DFT results

r²SCAN gives fcc Al (uniaxially strained by -1% along [110]) an electronic density of states near the Fermi level (within about 0.2 eV) of 0.346 states/eV per atom, a ⟨v$_F$⟩ of 15.41 10⁵ m/s, a Drude ħω_p (rms average over x, y and z) of 12.38 eV, a product of resistivity and electron mean free path, averaged over directions of 5.322 10⁻¹⁶ Ω m², an elastic strain energy of 0.966 meV/atom and a uniaxial tensile stress (negative in compression) of -1.537 GPa. In the lab, unstrained Al (Fm-3m) shows a plasma energy of 15 eV and a product of resistivity and mean free path of 7.6 10⁻¹⁶ Ω m² (single crystal, by Fuchs' model, residual resistivity against thickness). GGA-PBEsol predicts that zinc-blende ZnTe (-1% (110) biaxial strain) has a bulk modulus of 55 GPa. Measurements on ZnTe (zincblende, F-43m) find a bulk modulus of 52 GPa (powder, high-pressure XRD). GGA-PBEsol predicts that calcite CaCO$_3$ [R-3c, #167] (at p = 5 GPa) has a lowest zone-centre optic mode frequency (negative when imaginary) of 57.90 cm⁻¹. GGA-PBEsol gives Pt$_3$Ir [P-6m2, #187] a basal-plane ρ$_e$-ph at 300 K of 20.02 micro-ohm cm, a phonon-limited resistivity along the c axis at 300 K of 25.29 micro-ohm cm, an electron-phonon coupling strength λ of 0.949 and an electronic mean free path at T = 300 K of 2.953 nm.